First-principles data

When tetragonal AlInCdSe$_4$ (I$\bar{4}$) is calculated with r2SCAN meta-GGA (remark: without LO-TO splitting), the highest optical phonon frequency at Γ is 365 1/cm.
We ran r2SCAN meta-GGA on orthorhombic barium (Cmcm) (remark: without LO-TO splitting) and found that its highest optical phonon frequency at Γ is 76 1/cm.
When orthorhombic SnNi$_4$Lu (Cmmm) is calculated with HSE06 hybrid DFT, the volume per atom is 15 A^3/atom. Measurements on SnNi4Lu (F-43m) find a volume of 14.18 Å³/atom (diffraction).
We ran DFT (PBEsol) on VNbRh6 (P4/mmm) and found that its E$_{form}$ is -0.5 eV atom⁻¹.
When orthorhombic GaRu$_3$Sc$_2$ (Cmmm) is calculated with r²SCAN+SOC, the calculated band gap is 0.0 eV.
We ran HSE06 hybrid DFT on tetragonal AlGaBaTe$_4$ (P4/nbm) and found that its calculated band gap is 1.8 eV.
When Cu3Au-type TiPt$_3$ is calculated with r2SCAN meta-GGA (remark: doubtful), the N(E) within ~0.2 eV of E$_F$ is 0.385 states/eV per atom.
We ran DFT (PBEsol) on orthorhombic AlGaNAs (P222$_1$) ((010) biaxial strain, ε = +1%) (remark: doubtful) and found that its total EPC strength λ is 0.254 and its electronic mean free path at room temperature is 10.74 nm.
When VMoS4 (Pm) is calculated with SCAN+rVV10, the calculated band gap is 0.0 eV.
When MgGeAs2 (I-42d) is calculated with DFT-LDA, the volume per atom is 24 A^3/atom.
We ran DFT (PBEsol) on Mg2HgZn2Se5 (R3m) (+3% uniaxial strain along [11-20], other dimensions held) (remark: without LO-TO splitting) and found that its highest optical phonon frequency at Γ is 307 1/cm.
When tetragonal ordered Mg$_{0.25}$Zn$_{0.75}$ZrRh (I4mm) (-2.4% uniaxial strain parallel to [001]) is calculated with r2SCAN meta-GGA, the wavenumber of the lowest-lying optical phonon at the Brillouin zone centre (negative if imaginary) is 50.68 1/cm.
We ran SevenNet-l3i5 (machine-learned potential) on CsO4I (F-43m) and found that its volume per atom is 29 A^3/atom. In experiments on CsO4I (Pnma), the volume is 21.20 Å³/atom (diffraction).
When NaGaO2 (I-42d) is calculated with HSE06 hybrid DFT, the calculated smallest valence-to-conduction band gap at the same k-point is 4.494 eV.
When Nb8Cu (I4/mmm) is calculated with PET-OMat-S (machine-learned potential) (remark: without LO-TO splitting), the highest optical phonon frequency at Γ is 210 1/cm.
We ran DFT-LDA on tetragonal Al$_2$Pt$_5$La (I4/mmm) and found that its N(E) within ~0.2 eV of E$_F$ is 0.284 states/eV per atom.